When ordered In0.875Al0.125N in Pm ((001) plane strained biaxially by -0.5%) is calculated with PBE, the cell volume per atom is 15.2 A^3/atom.
When Fe3Co3Ni4 in P4mm is calculated with PBE, the density is 8.625 g/cc, the average nearest-neighbour interatomic distance is 2.486 Å, the a is 2.496 Å, the c lattice constant is 17.90 Å and the average of the 12 shortest interatomic distances from the Fe site is 2.520 Å.
When Ba2HfO4 in I4/mmm is calculated with PBE, the G_VRH is 59.51 GPa, the Young's modulus E in the Hill approximation is 151.1 GPa, the single-crystal elastic constant C11 is 221.5 GPa, the single-crystal elastic constant C12 is 54.85 GPa and the single-crystal elastic constant C13 is 63.01 GPa.
When YScGaN3 in Imm2 ((001) plane strained biaxially by +1.5%) is calculated with PBEsol (remark: doubtful), the effective mass of electrons is 0.35 m₀.
When MgCdZn2S4 in P3m1 ((0001) plane strained biaxially by -0.5%) is calculated with MACE-MPA-0 (machine-learned potential), the elastic strain energy is 0.380 meV per atom and the direction-averaged in-plane stress σ_ip (positive for tension) is -0.546 GPa.
When In3Al2P5 in R3m (+2.4% uniaxial strain along [0001], other dimensions held) is calculated with MACE-MPA-0 (machine-learned potential), the elastic strain energy is 5.962 meV per atom and the applied uniaxial stress (σ > 0 for tension) is 3.239 GPa.
We ran PBEsol on Cu2CdSiSe4 in I-4 (+1.5% [001] uniaxial strain, lateral dimensions fixed) and found that its effective mass of electrons is 0.06 m₀.
When a sheet of TiSSe is calculated with PBEsol, the mean in-plane stiffness (2D Young's modulus) is 75.55 N/m.
When indium bismuthide (InBi) in P4/nmm (-1.2% uniaxial deformation along [001]) is calculated with r2SCAN+D3(BJ), the calculated electronic band gap is 0.00 eV.
When NiHgF3 in Pm-3m (FM) is calculated with PBEsol, the cell volume per atom is 12.8 A^3/atom.
We ran PBE on a sheet of ScSbSeTe2 (uniaxial strain ε_xx = -1%, x ∥ shortest lattice vector) and found that its elastic strain energy is 0.608 meV per atom and its uniaxial stress (tension positive) is -0.624 N/m.
When MoSi2-type Au2Al (-3% uniaxial deformation along [001]) is calculated with PET-OMat-S (machine-learned potential) (remark: without LO-TO splitting), the highest Γ-point phonon frequency is 175 1/cm.
We ran PBEsol+U on 2H-BaMnO3 in P63/mmc (+2% biaxial strain in the (10-10) plane) (remark: not the ground state) and found that its maximum local spin moment is 2.986 Bohr magnetons. In the lab, unstrained BaMnO3 (P63/mmc) shows an ordered moment of 1.31 μB (for Mn, 1.7 K, neutron powder diffraction).
We ran PBE+D3(BJ) on WMoS2Te2 in P-6m2 (-0.5% uniaxial deformation along [0001]) and found that its a is 3.317 Å, its c lattice constant is 12.80 Å, its density is 8.156 g/cc, its average nearest-neighbour interatomic distance is 2.571 Å, its shortest bond length from W to its first coordination sphere is 2.701 Å and its longest center-to-vertex distance in the W coordination polyhedron is 2.701 Å.
When CoNi4Si10 in Immm ((001) plane strained biaxially by -2.4%) is calculated with PET-OMat-S (machine-learned potential), the cell volume per atom is 12.8 A^3/atom.
We ran PBE on ordered Mg0.5Zn0.5O in R3m ((0001) plane strained biaxially by -4.5%) and found that its elastic strain energy is 40.79 meV per atom and its direction-averaged in-plane stress σ_ip (positive for tension) is -12.09 GPa.
When Hg3S2Se in P3m1 (lattice parameters set to Cd3S2Se values) is calculated with PBEsol, the average nearest-neighbour interatomic distance is 2.541 Å and the average of the 4 shortest interatomic distances from the Hg site is 2.564 Å.
We ran PBEsol on Ag3TaSe2Te2 in Cmm2 and found that its incompressibility is 24 GPa.
When CoPdB in Ima2 is calculated with PBE, the net magnetization is 0.27 μ_B/atom.
When Ti3SeS2 in Cm (-0.8% uniaxial deformation along [100]) is calculated with CHGNet 0.3.0 (machine-learned potential), the cell volume per atom is 15.7 A^3/atom.
When GST (Ge2Sb2Te5) in Cm is calculated with rVV10, the calculated electronic band gap is 0.00 eV. As measured, Ge2Sb2Te5 (alloy, P-3m1) has an optical gap of 0.5 eV (optical absorption edge).
We ran PBEsol on Ge3Si7 in R3m (+1.6% biaxial strain in the (010) plane, other dimensions held) and found that its elastic strain energy is 6.900 meV per atom and its direction-averaged in-plane stress σ_ip (positive for tension) is 3.219 GPa.
We ran PBEsol on Sc3P2 in P4/m ((001) plane strained biaxially by -1.5%) and found that its calculated electronic band gap is 0.00 eV.
We ran PET-MAD-S 1.6 (machine-learned potential) on ScAlO3 in R-3c (at 2 GPa) and found that its cell volume per atom is 9.4 A^3/atom. Measurements on ScAlO3 (Pnma) at ambient pressure find a volume of 9.30 Å³/atom (293 K, diffraction).
When Cd2BiAsTe6 in P31m is calculated with MACE-MPA-0 (machine-learned potential), the cell volume per atom is 32.8 A^3/atom.
We ran PBEsol on Ta2WMoAl12 in Pmmm and found that its a is 3.815 Å, its b-axis lattice constant is 7.625 Å, its c lattice constant is 8.377 Å, its density is 6.579 g/cc, its average nearest-neighbour interatomic distance is 2.696 Å and its shortest bond length from W to its first coordination sphere is 2.694 Å.
We ran PET-OMAD-S (machine-learned potential) on La2NP in R-3m (+1% biaxial strain in the (0001) plane) and found that its elastic strain energy is 1.704 meV per atom and its direction-averaged in-plane stress σ_ip (positive for tension) is 1.253 GPa.
We ran PBEsol on BaPbZr2O6 in P4/mmm (remark: doubtful) and found that its effective mass of electrons is 0.89 m₀.
When Pb3HfTi2O9 in Cmmm is calculated with SevenNet-l3i5+D3(BJ) (machine-learned potential) (remark: without LO-TO splitting), the highest Γ-point phonon frequency is 790 1/cm.
We ran LAK on Nb2CN in P-3m1 ((0001) plane strained biaxially by +1%) and found that its cell volume per atom is 11.3 A^3/atom.
When rocksalt magnesium sulfide (+2% equibiaxial strain in (001), other strain components zero) is calculated with GLLB-SC, the effective mass of electrons is 0.40 m₀.
We ran GFN1-xTB (tight binding) on ordered Sn0.375Si0.125Ge0.5 in P3m1 ((11-20) plane strained biaxially by -0.5%) and found that its cell volume per atom is 27.2 A^3/atom.